TaSi4C5 [P3m1, #156], P_Si center (site 1 of 4), 1 of 16 replaced by DFT-r2SCAN → lattice parameter a 3.112 angstrom, unit cell dimension c 13.17 angstrom, doped-site bond distance d_avg, averaged over the 4 nearest neighbours 1.815 angstrom, volume change per atom -0.551 %
Sc3Al [Pm-3m] by DFT-PBEsol → lattice parameter a 4.373 angstrom, mass density 3.215 g/cm^3, average nearest-neighbour interatomic distance 3.092 angstrom, shortest nearest-neighbor distance 3.092 angstrom
rock-salt YSe [Fm-3m], P substituting for Se, 12.5% P by DFT-r2SCAN → lattice parameter a 5.757 angstrom, doped-site bond distance d_avg, averaged over the 6 nearest neighbours 2.719 angstrom, volume change per atom -0.107 %
Zr2N [P42/mnm, #136] by DFT-PBEsol → lattice parameter a 5.370 angstrom, unit cell dimension c 3.275 angstrom
MgAgAs-type ScAuSn by DFT-PBE → lattice parameter a 6.513 angstrom, mass density 8.672 g/cm^3, average nearest-neighbour interatomic distance 2.820 angstrom, mean bond length at the Sc site for 4-fold coordination 2.820 angstrom [expt.: a = 6.419 Å (MgAgAs type)]
RbPb2PBr2 [P-6m2, #187], Se_Br center, 25% Se-doped by DFT-r2SCAN → lattice parameter a 4.253 angstrom, unit cell dimension c 12.34 angstrom, doped-site bond distance d_avg, averaged over the 6 nearest neighbours 3.202 angstrom, volume change per atom -1.289 %
MnCoF4 [Cmm2] by DFT-PBE → lattice parameter a 6.848 angstrom, unit-cell edge length b 6.851 angstrom, unit cell dimension c 3.285 angstrom
LuAu2In [Fm-3m] by DFT-PBE → lattice parameter a 6.934 angstrom [expt.: a = 6.822 Å]